Q: What does HSE06+D3 give for wurtzite InP?
A: The cell volume per atom is 25 Å³ per atom.
In the lab, InP (F-43m) shows a volume of 25.41 Å³/atom (diffraction).

Task: estimate the HSE06 hybrid DFT result for CsSn2F5 in Fmm2.
Answer: computed minimum direct band gap 4.57 eV

Q: What does r2SCAN meta-GGA give for CaNi₂Si₂ in I4/mmm, no. 139?
A: The rms Fermi velocity is 5.67 10⁵ m/s.

Task: estimate the DFT (PBEsol) result for LiOs₂Be₇Si₂ in P3m1, no. 156.
Answer: cell volume per atom 9 Å³ per atom

Task: estimate the r2SCAN meta-GGA result for In₂Se₃ in C2/m, no. 12.
Answer: volumetric mass density 5.37 g/cm^3, signed distance to the hull of all other phases (positive above) 24 meV/atom and cohesive energy Ec 3.14 eV atom⁻¹
In the lab, In2Se3 (orthorhombic) shows a density of 5.67 g/cm³. In the lab, In2Se3 (phase not stated) shows a cohesive energy of 3.05 eV per atom (heats of formation).

Q: What does r2SCAN meta-GGA give for Pd₃ZnIn₂ in P3̄m1, no. 164?
A: The cell volume per atom is 16 Å³ per atom.

Task: estimate the r2SCAN meta-GGA result for Ruddlesden–Popper NaSmTiO₄ in P4/nmm, no. 129.
Answer: formation energy -3.2 eV atom⁻¹

Q: What does r2SCAN+rVV10 give for CaCuBi2 in P4/nmm?
A: The cell volume per atom is 25 Å³ per atom.

Task: estimate the r2SCAN meta-GGA result for HfRe₂O₉ in P4̄m2, no. 115.
Answer: static dielectric constant κ 10

Task: estimate the DFT (PBEsol) result for Na₂Au in I4/mcm, no. 140.
Answer: cell volume per atom 25 Å³ per atom
When Na2Au (I4/mcm) is measured, the volume is 25.31 Å³/atom (diffraction).

Task: estimate the r2SCAN+rVV10 result for Rb₂Hg₃PbBi₄ in P4mm, no. 99.
Answer: cell volume per atom 34 Å³ per atom

Task: estimate the r2SCAN meta-GGA result for YNiAl in P6̄2m, no. 189.
Answer: formation energy -0.6 eV atom⁻¹

Q: What does HSE06 hybrid DFT give for Ba2MgMoN4 in P21?
A: The computed energy band gap is 3.6 eV.

Task: estimate the r2SCAN+rVV10 result for GeICl in P6₃mc, no. 186.
Answer: formation energy -0.6 eV atom⁻¹

Q: What does HSE06 hybrid DFT give for RbZnSb in P63/mmc?
A: The cell volume per atom is 34 Å³ per atom.

Q: What does r2SCAN meta-GGA give for Li2Ti2ON2 in R-3m?
A: The magnetic moment is 0.0 μB per atom.

Task: estimate the r2SCAN meta-GGA result for CaGa₂Br₅Cl in P2₁2₁2₁, no. 19.
Answer: computed energy band gap 3.9 eV

Task: estimate the HSE06 hybrid DFT result for AgCuGa2Se4 in I-4.
Answer: computed energy band gap 1.3 eV

Q: What does DD-r2SCANH with spin-orbit coupling give for SrMg₂N₂ in P6₃/mmc, no. 194?
A: The DD-r2SCANH minimum direct gap minus fundamental gap is 0.00 eV.

Q: What does r2SCAN meta-GGA give for Sr₂PdTl in Fm3̄m, no. 225?
A: The computed energy band gap is 0.0 eV.

Task: estimate the HSE06 hybrid DFT result for ordered LaGa₀.₅Al₀.₅O₃ in R3̄, no. 148.
Answer: computed minimum direct band gap 5.84 eV

Q: What does r2SCAN+rVV10 give for La₂Ge₂I in P6₃/mmc, no. 194?
A: The cell volume per atom is 29 Å³ per atom.

Task: estimate the r2SCAN meta-GGA result for Zr₃AsSe₃ in P6₃/m, no. 176.
Answer: rms Fermi velocity 2.34 10⁵ m/s and anisotropy ratio of the plasma frequency (max/min) 1.76

Task: estimate the DFT (PBE) result for Zr2Ti2Cu3 in P6/mmm.
Answer: magnetic moment 0.0 μB per atom